Simulation summary

When the orthorhombic Hf₂TiC₃(001) surface [Immm] (9.6 Å slab) is calculated with PBEsol, the mean NN distance is 2.160 Å, the slab thickness d between the centres of the outermost atoms is 7.739 Å and the minimum interatomic distance is 2.110 Å.
When Ag (silver) is calculated with MEAM (force field), the V/N is 16.9 A^3/atom. In the lab, it shows a volume of 17.06 Å³/atom (diffraction).
We ran HSE06@PBE on the rhombohedral AgInGe₂O₆(112̄0) surface [R3̄] (5.2 Å slab) and found that its conduction band minimum below the vacuum level is 4.48 eV.
When neutral Pd on the S site (site 3 of 3) in monoclinic Ta₂PdS₆ [C2/m] (supercell size: 27 atoms) is calculated with PBE, the electronic density of states near the Fermi level (within about 0.4 eV) is 0.144 states/eV per atom.
We ran PBE on the orthorhombic TaWMo₂(010) surface [Cmm2] (4.6 Å slab) and found that its surface energy σ is 2.75 J m⁻².
We ran PBEsol on the tetragonal MoGeSi(100) surface [I4mm] (4.9 Å slab) and found that its electronic density of states near the Fermi level (within about 0.2 eV) is 0.939 states/eV per atom.
We ran r2SCAN on MgZnCdHgSe4 [Pm] and found that its V/N is 26.7 A^3/atom.
When TaZrS4 [P2/m] is calculated with LDA, the electronic density of states near the Fermi level (within about 0.4 eV) is 0.352 states/eV per atom.
We ran SevenNet-l3i5 (machine-learned potential) on tetragonal FeTe [P4/nmm] (remark: doubtful: it includes the strain energy of another functional's geometry) and found that its ΔEf is -0.10 eV per atom.
When a (112̄0) slab of rhombohedral Cs₂O (caesium oxide) [R3̄m] (8.5 Å slab) is calculated with PBE, the mean NN distance is 2.677 Å, the slab thickness d between the centres of the outermost atoms is 6.894 Å and the minimum interatomic distance is 2.618 Å.
When Sr2ZrSnO6 [P4/mmm] is calculated with PBEsol, the isotropic shear modulus μ (Hill approximation) is 93.17 GPa, the Young's modulus E in the Hill approximation is 234.5 GPa, the C11 is 283.3 GPa, the C12 is 126.2 GPa, the C13 is 79.71 GPa and the C33 is 319.1 GPa.
We ran PBE on neutral interstitial Cu in alpha-quartz silica [P3₁21] (supercell size: 27 atoms) and found that its maximum change in position of a host atom is 0.416 Å.
When Ni2ZnGa [P4/mmm] is calculated with SevenNet-0 (machine-learned potential) (remark: doubtful: it relaxed to a cell whose proportions differ from the given one's by over 8%), the C44 is 54.15 GPa and the Poisson's ratio (Hill) is 0.409.
We ran r2SCAN on an Al dopant on a Si site (site 1 of 4) in monoclinic Co₂PtNiSi₄ [Pm] (dopant: Al, 25%) and found that its electronic density of states near the Fermi level (within about 0.4 eV) is 0.362 states/eV per atom.
When neutral Te on the Sb site (next to 6 Te) in a sheet of ordered BiSbSe₀.₅Te₂.₅ (supercell size: 20 atoms) is calculated with HSE06 (remark: doubtful), the WF is 4.93 eV.
When a sheet of BiSbTe3 [Cm] (1 layer) is calculated with PBE+D3, the conduction band minimum below the vacuum level is 4.24 eV.